Simulation summary

According to SevenNet-0 (machine-learned potential), Ga5Mn2 (space group P4/mbm) has an average volume per atom of 14.9 A^3/atom. Experiment gives Ga5Mn2 (P4/mbm) a volume of 15.19 Å³/atom (293 K, diffraction).

At the PET-OMat-S (machine-learned potential) level, C54 titanium disilicide shows an average volume per atom of 14.1 A^3/atom. Measurements on TiSi2 (Fddd) find a volume of 14.14 Å³/atom (diffraction).

According to r²SCAN, In5Y4Sr (space group P4/mmm) has an average volume per atom of 27.7 A^3/atom.

At the GGA-PBEsol level, Rh3IrSr2 (space group R-3m) shows an average volume per atom of 18.6 A^3/atom.